{"compound": "Pt2ZnGe2", "space_group": "P-3m1", "system": "at 6 GPa", "method": "PBEsol", "electronic DOS in a window of about ±0.2 eV centered on the Fermi energy [states/eV per atom]": 0.420}
{"compound": "YScCO", "space_group": "P63mc, hexagonal", "system": "on the lattice of YAlCO", "method": "HSE06", "photon energy at which the absorption coefficient reaches 10 μm⁻¹ [eV]": 2.706, "reflectance R at λ = 589 nm [%]": 25.08, "index of refraction at 589 nm": 3.006, "extinction coefficient at 589 nm": 0.000, "index of refraction at 193 nm": 2.096, "extinction coefficient at 193 nm": 0.746}
{"compound": "LaHfNO2", "space_group": "Imma", "system": "at 2.5 GPa", "method": "r²SCAN+rVV10", "calculated minimum direct band gap [eV]": 2.708, "measured": "LaHfNO2 (Pnma) at ambient pressure: band gap = 3.35 eV"}
{"compound": "ZrVO4", "space_group": "P2/c, monoclinic", "system": "spins alternating (001) planes", "method": "PBEsol", "volume [A^3/atom]": 10}